Crystal; Space group; System; measured; Theory; Remark; Result
Ti₃AlC₂ MAX phase; -; As-on-Al substitution (As_Al), substitution level 1/8; -; PBEsol; -; energy of substitution -1.02 eV
TaPt2Si3; -; (010) film, about 9 Å thick (on the ordered crystal's own axes), with Hf for the outermost Ta; -; WC; -; workfunction 3.93 eV
Cd₁₁CuZn₂S₂Te₁₂; P1, triclinic; -; -; r2SCAN; -; "calculated largest spacing between adjacent energy levels near the Fermi level 0.973 eV; calculated HOMO-LUMO gap 0.000 eV"
Ga₃AlPAs₃; Pc, monoclinic; Be-on-Al substitution (Be_Al), substitution level 1/4; -; r2SCAN; -; "a 6.845 angstrom; unit-cell edge length b 6.867 angstrom; c lattice constant 6.841 angstrom; avg. dopant–NN distance (4 neighbors) 2.302 angstrom; per-atom volume change ΔV/V0 -1.905 %"
Co₄Zn; I4/m, tetragonal; -; -; HSE06; -; calculated Eg 0.00 eV
Ge3Bi2S6; Cm; As substituting for S (site 3 of 6), 1 in 18; -; rVV10; -; energy of substitution 0.57 eV
Zr₂TiC; P-6m2, hexagonal; P-on-C substitution (P_C), substitution level 1/8; -; LDA; doubtful: the average over energy may be far from the value at the Fermi level itself, and can even change the other way; density of electronic states g(E) within roughly 0.4 eV on either side of the Fermi level 0.914 states/eV per atom
ZrTiMoIr; F-43m, cubic; neutral Mo-on-Ir antisite defect (Mo_Ir), cell size N_atoms = 32; -; MS-B86bl; -; density of electronic states g(E) within roughly 0.4 eV on either side of the Fermi level 0.764 states/eV per atom
Ag₃AuSn₂S₄Te₂; P1, triclinic; -; -; B3PW91; -; calculated Eg 1.87 eV
ScAuAg; -; (110)-oriented slab, ~7 Å thick, outermost Ag replaced by Pd; -; PBEsol; -; "average nearest-neighbor distance ⟨dNN⟩ 2.739 angstrom; thickness excluding van der Waals radii 4.935 angstrom; nearest-neighbour distance from a substitution site to the rest of the slab 2.613 angstrom"
Ca₂NbN₃; C2/c, monoclinic; (001) face, 10.5 Å thick; -; PET-OMat-S (machine-learned potential); -; surface energy σ 1.25 J/m2
tetragonal SrTiO₃; -; Pb-on-Sr substitution (Pb_Sr), substitution level 1/8; SrTiO3 (perovskite, I4/mcm): band gap = 3.25 eV (single crystal, 8 K, time-gated photoluminescence); HSE06; -; "calculated largest spacing between adjacent energy levels near the Fermi level 3.393 eV; calculated HOMO-LUMO gap 3.393 eV"
ordered In₀.₅Al₀.₅N; Pmm2, orthorhombic; Cd-on-In substitution (Cd_In) (site 1 of 2), substitution level 1/12; -; HLE16; -; "total spin moment per cell 0.998 μ_B; max. atomic spin moment ms 0.295 μ_B"
Rb₂OsF₆; Fm-3m, cubic; -; -; r2SCAN; doubtful: the cell's symmetry or starting geometry may have kept it from a lower structure; density of electronic states g(E) within roughly 0.2 eV on either side of the Fermi level 0.897 states/eV per atom
InAl₄P₃Sb₂; Cm, monoclinic; As-on-P substitution (As_P) (site 3 of 3), substitution level 1/9; -; DD-r²SCANH; -; "calculated largest spacing between adjacent energy levels near the Fermi level 1.702 eV; calculated HOMO-LUMO gap 1.702 eV"
Mo₂NiAl₉; P1, triclinic; neutral Mo-on-Al antisite defect (Mo_Al) (site 5 of 5), 36-atom supercell, elemental reference states; -; HSE06; doubtful: it includes the strain energy of another functional's geometry; E_f 0.61 eV
chalcopyrite ZnSnP2; I-42d; Ta substituting for Zn, 1 in 8; -; HSE06; -; energy of substitution 2.16 eV
Heusler TiFe₂Ga; -; (110) face, 4.1 Å thick; -; LDA; -; calculated Eg 0.00 eV
LaFeAl₄; Pmma, orthorhombic; (001) face, 6.9 Å thick; -; optPBE-vdW; -; calculated Eg 0.00 eV
Sr₂Pd; -; (001)-oriented slab, ~10 Å thick, outermost Sr replaced by Ca; -; PBEsol+SOC; -; calculated Eg 0.00 eV
Ba₂NiP; R3m, rhombohedral; -; -; HSE06; -; calculated Eg 0.00 eV
Ti₃Cu₂Al; P4/mmm, tetragonal; Co-on-Cu substitution (Co_Cu), substitution level 1/8; -; PBEsol; -; "density of electronic states g(E) within roughly 0.4 eV on either side of the Fermi level 1.047 states/eV per atom; spin polarization P close to the Fermi level 1.65 %; max. atomic spin moment ms 0.656 μ_B"
InAl2Ga2Sb5; Imm2; -; -; HSE06; -; "strong optical absorption onset E_onset at 10 μm⁻¹ 2.051 eV; reflectance at 589 nm 40.15 %; index of refraction at 589 nm 4.386; extinction coefficient at 589 nm 0.550; index of refraction at 193 nm 0.922; extinction coefficient at 193 nm 2.447"
ordered NiZr₀.₆₂₅Ti₀.₃₇₅; I4/mmm, tetragonal; -; -; EAM (force field); doubtful; mixing enthalpy with respect to I4/mmm NiTi and I4/mmm NiZr -42.21 meV atom⁻¹